Calculated properties

| Crystal | Space group | Case | Functional | Remark | Highest optical phonon frequency at Γ [cm⁻¹] | expt. |
|---|---|---|---|---|---|---|
| Sn₂Ge₃Si₃ | P3m1 | at 2 GPa | PBEsol | without LO-TO splitting | 417 | - |
| 3R-MoS2 | R3m | at 0.5 GPa | PBE+D3(BJ) | without LO-TO splitting | 464 | MoS2 (P63/mmc) at ambient pressure: highest zone-centre phonon 470 cm⁻¹ (300 K, infrared reflectivity) |
| aluminum indium phosphide (Al₃InP₄) | P4̄3m | - | PBE | without LO-TO splitting | 413 | - |
| Si | C2/m | - | r²SCAN | without LO-TO splitting | 542 | Si (Fd-3m): highest zone-centre phonon 520 cm⁻¹ (Raman scattering) |
| intermetallic Li₄PdCdAl₂ | R3m | - | PET-OMAD-S (machine-learned potential) | without LO-TO splitting | 409 | - |
| alpha-Ta2C | P-3m1 | - | PBEsol | without LO-TO splitting | 668 | - |
| molybdenum tungsten telluride (MoW₂Te₆) | - | nanosheet | Stillinger-Weber (force field) | without LO-TO splitting | 306 | - |
| zirconium titanium sulfide (ZrTiS₄) | P3̄m1 | - | PBE+D3(BJ) | without LO-TO splitting | 368 | - |
| indium gallium aluminum sulfide (InGaAl₂S₆) | Pm | - | MACE-MPA-0 (machine-learned potential) | without LO-TO splitting | 501 | - |
| TaSiC2 | P3m1 | - | PET-OMat-S (machine-learned potential) | without LO-TO splitting | 790 | - |
| zinc-blende GaAs | F-43m | -1.5% biaxial strain in the (110) plane | GFN1-xTB (tight binding) | without LO-TO splitting | 226 | unstrained GaAs (F-43m): highest zone-centre phonon 268.2 cm⁻¹ (far-infrared ellipsometry) |
| aluminum molybdenum nitride (AlMoN₂) | R3̄m | - | PET-OMAD-S (machine-learned potential) | without LO-TO splitting | 776 | - |